## S at the coincidence interface of Ir(111) with bcc Ta(110), Ir site, d = 0.9 Å from interface, 0.77 nm²/solute atom, surface cells 6:5, twist θ = 19.5°, ε(Ta) = 0.8% and -1.3%
r²SCAN results
remark: not checked against measurements; an idealized interface, with no sites tried inside the Ta
segregation energy relative to a substitutional site in bulk Ir (negative = favorable segregation): -1.38 eV

## O DB (two Hf backbonds) + H near the a-HfO2/ML-WS2 interface, 1.2 Å from interface 1 on the amorphous HfO2 side
r²SCAN+rVV10 results
remark: one site in one model; shallow levels aren't counted; a lower structure may be missing
charge state of lowest formation energy for EF from Ev to Ec of monolayer WS2: 0.00 e

## indium(III) nitride (InN) (No. 186), threading edge dislocation (TED), Burgers vector 1/3⟨11-20⟩, line along [0001], glide plane (1-100), core structure: 4 ring, dipole array with cores 20 Å apart
r²SCAN results
remark: not checked against measurements
prelogarithmic energy factor: 0.529 eV/Å
excess volume per unit length of dislocation line: -0.8 Å³/Å

## bare (111)-oriented rhodium surface, Si atom (in ClSi; bonded to Cl, and to 3 Rh of the surface) of reacted SiH3Cl (split into ClSi (on Rh) and 3 × H (on Rh)), adsorbed at an areal density of 1.01/nm²
RPBE ΔSCF on r²SCAN+rVV10 geometries results
remark: its lab check passed, but had no case like this; other products may be lower
Si 2p3/2 XPS peak position on a Fermi-referenced binding-energy scale calibrated with one measured line: 99.73 eV

## clean, 2×1-reconstructed (001) face of silicon, band of the symmetric Si-Cl stretch of Cl bonded to Si (mixed with the motion of the slab's own bonds; Si-Si stretch of Si bonded to three Cl and Si; one mode per cell) at the reacting site after the step SiHCl3(g) → SiCl3* + H* (at the two atoms of one dimer (bare Si and bare Si)), 2.4 nm² per periodic cell
rev-vdW-DF2 results
remark: the product may have lower forms; less sure, as it couples to atoms that were held
ω_harm: 356 cm⁻¹

## polar orthorhombic (Pca21) HfO2 with 6.25% Si on the cation sites, the dopants filling adjacent cation planes in turn, normal to the b axis, Hf30Si2O64 cell at zero stress, coherent polarization reversal in which polar layers become spacers and vice versa
r²SCAN+rVV10 results
remark: not checked against measurements
polarisation switching barrier: 3.5 meV per formula unit
energy difference between the reversed and initial states at fixed dopant positions: -25.1 meV per formula unit
spontaneous polarisation along c, taken as half the switched charge: 37.1 μC cm⁻²

## HfSiO4 on (001) silicon, O atom (bonded to 2 Si at 1.64 to 1.65 Å with an angle of 141°; 0.1 Å into the Si from the interface) in a stack
PBEsol ΔSCF on HSE06 geometries results
remark: atoms' shifts narrowly missed their lab check; one small model of the interface; includes this model's interface dipole
O 1s binding energy shift relative to the average inside the amorphous HfSiO4: -0.40 eV
initial-state contribution to the O 1s core-level shift relative to the mean line inside the amorphous HfSiO4: 0.17 eV
core-hole screening contribution to the O 1s shift with respect to the average line in the interior of the amorphous HfSiO4: -0.57 eV

## gaseous Ni(O)H⁺, triplet, rearranged, cation of: hydridooxonickel
ωB97X-D3(BJ) results
mode 1 harmonic frequency (3 modes sorted low to high): 605 cm⁻¹
mode 2 harmonic frequency (3 modes sorted low to high): 756 cm⁻¹
mode 3 harmonic frequency (3 modes sorted low to high): 3788 cm⁻¹

## bare rutile TiO2(110), ordered monolayer of the phosphonic acid C8H19O3P (R-PO(OH)2 → RPO3H* + H*, R = octyl, H* on a surface anion), 3.49 molecules per nm², 2 per cell
BEEF-vdW on rev-vdW-DF2 geometries results
remark: this kind of calculation missed its lab check; sensitive to the slab's thickness; such changes were mostly too negative; protons moved, so the layer isn't quite the equation's product
work function shift ΔΦ on coating (vacuum-level step, excluding band bending): -1.42 eV

## the gas-phase dissociative electron attachment e⁻ + Zn(SMe)2 → Zn(SMe)⁻ + SMe
CCSD(T)//ωB97X-D3(BJ) results
remark: not checked against measurements
thermodynamic threshold (T = 0 K): 1.67 eV

## polar o-ZrO2 co-doped with cation-site Ta (6.25%) and anion-site N (3.12%), zero stress, one Zr30Ta2O62N2 special quasirandom structure (SQS)
r²SCAN results
direction-averaged clamped-strain static permittivity: 26.8
εa at fixed strain (static, long axis): 22.0
b-axis static k value at fixed strain: 28.8
static dielectric constant parallel to the polarization axis c at constant strain: 29.5

## Fe on S's site in free-standing monolayer 2H-WS2
rev-vdW-DF2 results
remark: a lower bound, as the guest's own compounds aren't counted; not checked against measurements
E^f(q = 0) at the W-rich limit, Fe chemical potential set by bulk bcc Fe: 3.05 eV
E^f(q = 0) at the S-rich limit, Fe chemical potential set by bulk bcc Fe: 4.30 eV

## loss of one Si atom from adsorbed SiSiSi to the Ru(0001) surface, leaving Si2* and Si*
rev-vdW-DF2 results
remark: not checked against measurements; an adsorbate's atoms are at most weakly bonded to each other
energy change of the surface reaction, each species adsorbed on its own: -0.05 eV

## wurtzite gallium(III) nitride, interstitial O atom, minimum-energy configuration at every charge state
r²SCAN results
remark: the same atoms are lower as another defect; not checked against measurements
ΔV_rel (q = +1, EF = EV): 12.5 Å³
V_rel (q = +1, EF = CBM): 18.2 Å³
strain derivative of the defect formation energy, dE_f/dε, for biaxial tension in the (001) plane, q = +1, EF at the VBM: -276 meV/%
dE_f/dε for uniaxial stress ∥ [100] (ε > 0 in tension, q = +1, EF = E_VBM, min. over orientations): -117 meV/%
max ∂E_form/∂ε for [100] uniaxial stress, tension positive, maximum taken over orientations, charge state q = +1, εF = VBM: -45 meV/%

## one Sb-for-Si substitution 4.5 Å deep in CoSi2(111) with Si termination
r²SCAN+rVV10 on rescaled rev-vdW-DF2 geometries results
remark: the same calculation in rev-vdW-DF2 missed its lab check on pure metals; the thin clean slab is slightly more stable with its upper planes slid
energy change on replacing one silicon atom with antimony drawn from gaseous SbH3 less 3/2 H2, the removed atom going to solid silicon: 0.39 eV
segregation energy ΔE_seg referenced to a like site 6.1 Å beneath the surface (negative values favour this site): 0.02 eV

## Al(CH3CH(CH2)CH3)(CH2CHCH2)* → Al(CH2CHCH2)* + CH3CH(CH2)CH3* on IrAl(110) (mixed Al/Ir termination)
rev-vdW-DF2 results
remark: this method missed its lab check
activation energy (Ea) relative to the adsorbed reactant state: 0.91 eV

## PbMgLi2 (No. 225)
PBEsol results
a-axis length: 6.739 angstrom
expt.: a = 6.822 Å (diffraction)

## alpha-Ga2O3 (R-3c), Ge on Ga's site, charge +1, no free-carrier scattering, 1e20 defects/cm³, averaged over directions
PBEsol (partly with r²SCAN force constants) + T-matrix and Boltzmann transport results
remark: the same calculation in r2SCAN missed its lab check on dopants that give free carriers
phonon thermal conductivity at 300 K with the defect's mass mismatch but unchanged force constants: 15.2 W m⁻¹ K⁻¹

## amorphous In-Ga-Zn oxide (In:Ga:Zn = 3:2:1), In atom (bonded to 5 O and 1 H; to 5 O without the defect; 1.97 Å from the defect) at an O vacancy holding one H (charge +1; as H on metal; the missing O was bonded to 2 In and 2 Ga; nearest metals Ga at 2.1 Å, In at 2.2 Å, In at 2.2 Å, Ga at 2.4 Å and In at 3.5 Å)
LAK on r²SCAN geometries results
remark: such values missed their lab check, which had only other elements; a learned potential made the glass
¹¹⁵In quadrupolar coupling constant C_Q: -209 MHz

## Sc- and Nb-codoped o-Hf0.5Zr0.5O2 (Pca2₁), Sc at 12.5% and Nb at 12.5% of the cation sublattice, zero stress, one Hf12Zr12Sc4Nb4O64 special quasirandom structure (SQS)
r²SCAN+rVV10 results
Born effective charge Z* of Sc (average): 4.05 e
Born effective charge Z* of Hf (average): 5.29 e
Born effective charge Z* of Zr (average): 5.38 e
Born effective charge Z* of Nb (average): 6.24 e
Born effective charge Z* of O (average): -2.65 e

## reaction CClI2(g) + e⁻ → CClI(g) + I⁻(g)
CCSD(T)//ωB97X-D3(BJ) results
remark: not checked against measurements
thermodynamic threshold (T = 0 K): -1.25 eV

## InGaZnO4 (R3m) with B on 25% of the In sites (3.1×10²¹ cm⁻³), crystal with Ga and Zn in separate layers, periodic array of neutral dopants, at the undoped r2SCAN lattice, site symmetry m, no spin-orbit coupling
HSE06 on r²SCAN geometries results
remark: not checked against measurements; the host is distorted throughout the cell
EV(doped) − EV(undoped) with the host cores aligned: 0.032 eV
spectral weight retained by the valence band edge: 77 %
B share of the VB edge: 0.1 %
change in CBM energy due to doping, with the host atom cores as reference: 0.211 eV
spectral weight retained by the conduction band edge: 90 %
B contribution to the conduction band minimum: 0.9 %

## reaction Mo((CH3)3CN)2Cl2* + Si* → Mo((CH3)3CN)2Cl* + SiCl* on Mo(110)
harmonic transition-state theory on rev-vdW-DF2 results
remark: this method missed its lab check on barriers
log10 of the forward rate constant in s⁻¹ at 200 °C, per site at unit coverages: 1.3
log10 of the forward rate constant in s⁻¹ at 300 °C, per site at unit coverages: 3.2
log10 of the forward rate constant in s⁻¹ at 400 °C, per site at unit coverages: 4.6
log₁₀(k_−1/s⁻¹), reverse step, per site with θ = 1 for each reacting adsorbate, T = 300 °C: 8.5

## an isolated pair of neutral Mg and Zr atoms, lowest electronic state found, relative to the separate atoms
scalar-relativistic MP2 results
remark: not checked against measurements
energy relative to the separated atoms at R = 0.25 Å: 5613.1 eV
energy relative to the separated atoms at R = 0.3 Å: 3655.5 eV
energy relative to the separated atoms at R = 0.35 Å: 2501.8 eV
energy relative to the separated atoms at R = 0.4 Å: 1790.1 eV
energy relative to the separated atoms at R = 0.45 Å: 1322.9 eV
energy relative to the separated atoms at R = 0.5 Å: 987.4 eV

## wurtzite-type ZnO in bulk form, unstressed
RPBE on r²SCAN+rVV10 geometries results
remark: not checked against measurements
calculated energy band gap: 0.91 eV

## Mo–Pt pair (neutral atoms, isolated), lowest electronic state found, relative to the separated-atom limit
scalar-relativistic LDA results
remark: not checked against measurements
energy relative to the separated atoms at R = 0.8 Å: 676.2 eV
energy relative to the separated atoms at R = 0.9 Å: 400.6 eV
energy relative to the separated atoms at R = 1 Å: 240.6 eV

## AlZr (No. 63), vacant Al site
RPBE + dilute-defect thermodynamics with r²SCAN vibrations results
remark: the same calculation in r2SCAN missed its lab check on diffusion in compounds
base-10 logarithm of the equilibrium number of defects per lattice site at 400 °C in the stoichiometric compound: -14.0
log10 of the equilibrium defect site fraction (per lattice site) at 400 °C, 0.2 at.% Al excess: -17.1
log10 of the equilibrium defect site fraction (per lattice site) at 400 °C, 0.2 at.% Zr excess: -11.0

## diamond-cubic germanium, interstitial Li atom, minimum-energy configuration at every charge state
HSE06 results
formation energy change ΔE_form at the VBM for defect charge +1 and a -1.5% hydrostatic change in cell volume: 57 meV
formation energy change ΔE_form at the VBM for defect charge +1 and a +1.5% hydrostatic change in cell volume: -55 meV
E_form(ε_biax = -2%) − E_form(ε_biax = 0), (001) plane, q = +1, EF = EV: 203 meV
E_form(ε_biax = +2%) − E_form(ε_biax = 0), (001) plane, q = +1, EF = EV: 85 meV
change in defect formation energy at -1% strain under uniaxial stress along [110], charge state +1, Fermi level at the VBM: 92 meV
change in defect formation energy at +1% strain under uniaxial stress along [110], charge state +1, Fermi level at the VBM: 20 meV

## Si–N bond-breaking reaction of Si(NHSiH3)2(OH)-NHSiH3 (a cluster representing silicon nitride) with HF and HCl in water, explicit solvation by 3 extra waters, 1 molar etchant in preassociated form, associative channel
LC-ωPBE-D3(BJ)/SMD//B3LYP-D4 results
remark: this method missed its lab check; the change with temperature is unreliable; ωB97M-V's Si-N barriers are far below those from measured etch rates
per-bond log10 TST rate (rate in s⁻¹) for 1 M preassociated etchant at T = 80 °C: 6.6

## O/RuAl(110) with 1.0 O atoms nm⁻² adsorbed on the originally clean surface, reaction 1/2 O2(g) → O(surface), 1.00 nm² slab cell
rev-vdW-DF2//r²SCAN+rVV10 results
remark: r2SCAN+rVV10 missed its lab check; r2SCAN+rVV10's magnetism here may be an artefact
mean energy change of the reaction on going from zero to this coverage: -3.15 eV

## process e⁻ + Re(OH)3 → Re(OH)2⁻ + OH (DEA, gas phase)
PBE0-D3(BJ)//ωB97X-D3(BJ) results
remark: not checked against measurements
thermodynamic threshold (T = 0 K): 3.24 eV

## one Ir ad-atom on Ir(111) covered by 1.0 ML of pseudomorphic Ru
transition-state theory on PBEsol with r²SCAN+rVV10's prefactor results
remark: not checked against measurements; the added element's arrangement is assumed
hopping rate per path in the easiest direction at 25 °C: 380 s⁻¹
hopping rate per path in the easiest direction at 100 °C: 36000 s⁻¹
hopping rate per path in the easiest direction at 250 °C: 6.5e+06 s⁻¹
hopping rate per path in the easiest direction at 400 °C: 1.2e+08 s⁻¹